PbIn in R-3m, rhombohedral by PBE => theoretical density 8.953 g/cm^3, mean nearest-neighbour (NN) spacing 3.468 Å, length of lattice vector a 3.497 Å, c lattice constant 16.92 Å, avg. NN distance at the Pb site (12 neighbors) 3.483 Å
Bi2FeAlO6 in R-3, rhombohedral, -2% biaxial strain in the (0001) plane by r²SCAN => magnetic moment 0.50 Bohr magnetons per atom
LiAuS in P63/mmc, hexagonal by PBEsol => mean atomic volume 17.5 Å³/atom; vs measured: LiAuS (Fddd): volume 18.69 Å³/atom (153 K, diffraction)
In2PN in P-4m2, tetragonal, at 2 GPa by PBE => lowest optical phonon frequency at Γ (imaginary shown as negative) 84.09 1/cm
K2CdSe2O6 in R-3m by revPBE (remark: doubtful: it includes the strain energy of another functional's geometry) => ΔHf -1.15 eV/atom
double perovskite Cs2AgAsCl6 by HSE06 => calculated VBM–CBM gap 2.23 eV
PtMn3 in Pm-3m, cubic by PBEsol => magnetic moment 0.47 Bohr magnetons per atom
CuZn2ScSe4 in I-42m, tetragonal by PBE => length of lattice vector a 5.720 Å, c lattice constant 11.78 Å, theoretical density 4.782 g/cm^3, mean nearest-neighbour (NN) spacing 2.475 Å, shortest center-to-vertex distance in the Zn coordination polyhedron 2.488 Å, maximum first-shell Zn–neighbour separation r_max 2.488 Å
LaCrTeO6 in P-31c, +2.25% uniaxial strain along [11-20] by MACE-MPA-0 (machine-learned potential) => strain energy per atom 3.504 meV/atom, uniaxial stress σ (positive in tension) 3.717 GPa
ordered In0.25Ga0.75Te in P3m1, trigonal, +2% uniaxial strain along [1-100] by PBE+D3(BJ) => strain averaged over the two transverse directions -0.516 %
AgNO3 in R3m by r²SCAN => mean atomic volume 12.1 Å³/atom; vs measured: AgNO3 (Pbca): volume 12.97 Å³/atom (diffraction)
RuPdSi4 in R-3m, rhombohedral, -1% biaxial strain in the (0001) plane by MACE-MPA-0 (machine-learned potential) (remark: doubtful: it relaxed to a cell whose proportions differ from the given one's by over 8%) => mean atomic volume 15.8 Å³/atom
LiBr in P63/mmc, hexagonal, -3% biaxial strain in the (10-10) plane by PBE => εs 11.9; vs measured: unstrained LiBr (NaCl structure, Fm-3m): static permittivity 13.54 (350 K)
Fe2Co5 in I4/mmm by LDA (remark: doubtful) => calculated VBM–CBM gap 0.00 eV
TaNbC in P-3m1, trigonal by MACE-MPA-0 (machine-learned potential) => lowest optical phonon frequency at Γ (imaginary shown as negative) 59.14 1/cm
CuMnSeTe in R3m, rhombohedral by PBEsol (remark: not the ground state) => magnetic moment 1.01 Bohr magnetons per atom